First-principles data

LaGdNi2 (#38) | r2SCAN | computed energy band gap: 0.00 eV
BaI2 (I41/amd) | PBE | cell volume per atom: 63.3 Å³ per atom [measured: BaI2 (Pnma): volume = 42.18 Å³/atom (diffraction)]
Cr7V3O16 (#1) | r2SCAN+U | computed energy band gap: 0.77 eV
GdNi3B2 (#191) | r2SCAN | formation energy per atom: -0.42 eV atom⁻¹
NiPS (#14) | DD-r2SCANH | E_g^dir − E_g (DD-r2SCANH): 0.26 eV
CsBiF6 (Fm-3m) | PBE | computed smallest direct band-gap energy E_g,dir: 3.30 eV
Ti3Rh (Fm-3m) | PBE | site magnetic moment (max.): 0.99 μB | μ_0M_s: 0.00 T | magnitude of the spin polarization at the Fermi level: 0.0 % | min(E_non-FM) − E_FM: -42 meV per magnetic atom
KMnAlAs2 (#119) | r2SCAN | site magnetic moment (max.): 3.90 μB | μ_0M_s: 0.00 T | min(E_non-FM) − E_FM: -247.4 meV per magnetic atom